compound  space group  system  method  remark  result  measured
Ru₂Ni₃PtAl₆  P4/mmm, tetragonal  point defect Ge(Al) (site 1 of 3), 8.33% Ge  DFT-PBEsol  -  density of states within about 0.4 eV of the Fermi level 0.439 states/eV per atom  -
(0 0 1) YGaF₆ surface  Fm-3m, cubic  12.2 Å film  HISS  doubtful: it includes the strain energy of another functional's geometry  surface energy 0.73 J/m2  -
(0 0 1) ZnWO₄ surface  P2₁/c, monoclinic  10.3 Å film  DFT-HSE06  -  electron affinity 4.45 eV  -
FeGa3  P42/mnm  -  DFT-PBEsol  -  lattice constant a 6.175 Å; lattice constant c 6.461 Å  a = 6.262, c = 6.556 Å
MgTi2O4  Fd-3m  Ni substituting for Ti, 12.5% Ni  DFT-r2SCAN  -  lattice constant a 8.468 Å; mean distance from the doped site to its 6 nearest neighbours 2.082 Å; change in volume per atom 0.461 %  -
Mn3TeO8  P2  -  r²SCAN+rVV10  -  density of states within about 0.4 eV of the Fermi level 0.197 states/eV per atom; spin polarisation near the Fermi level 99.33 %; largest spin moment on one atom 3.422 μB  -
(11-20) Al₂AsSb surface  P3m1, trigonal  10.4 Å film  DFT (LDA)  -  computed band gap 1.10 eV  -
(1 1 0) MgSc₃Ru₂ surface  P4/mmm, tetragonal  6.8 Å film  r²SCAN+D3(BJ)-ATM  -  work function 3.92 eV  -